thiourea phase V (CH4N2S): calculated and measured properties

Formation energy
- lab: -89.07 kJ/mol, or -0.1154 eV/atom (formation enthalpy, compiled from the NIST WebBook)
- calculated, r2SCAN+rVV10: -0.256 eV/atom

Volume
- lab: 11.27 Å³/atom (diffraction)
- calculated, r2SCAN+D4: 10.56 Å³/atom
- calculated, r2SCAN+rVV10: 10.36 Å³/atom
- calculated, PET-OMat-S+D3(BJ) (machine-learned potential): 10.35 Å³/atom
- calculated, PET-MAD-S 1.6+D3(BJ) (machine-learned potential): 10.46 Å³/atom
- calculated, rVV10: 10.55 Å³/atom
- calculated, HSE06+D3: 10.81 Å³/atom
- calculated, r2SCAN+D3(BJ): 10.45 Å³/atom
- calculated, DFT (LDA): 9.279 Å³/atom
- calculated, PET-OMAD-S+D3(BJ) (machine-learned potential): 10.2 Å³/atom

Bulk modulus
- lab: 7.56 GPa (single crystal, 293 K, from the ultrasonic elastic constants of Haussühl & Pähl)
- lab: 8 GPa (single crystal, 293 K, from the Brillouin elastic constants of Benoit & Chapelle)
- calculated, r2SCAN+rVV10: 12 GPa

Highest zone-center phonon (calculated without LO-TO splitting)
- lab: 3377 cm⁻¹ (powder, FTIR transmission)
- calculated, PET-OMAD-S+D3(BJ) (machine-learned potential): 3366 cm⁻¹
- calculated, r2SCAN+D3(BJ): 3560 cm⁻¹
- calculated, HSE06+D3: 3599 cm⁻¹
- calculated, rVV10: 3431 cm⁻¹
- calculated, DFT (LDA): 3319 cm⁻¹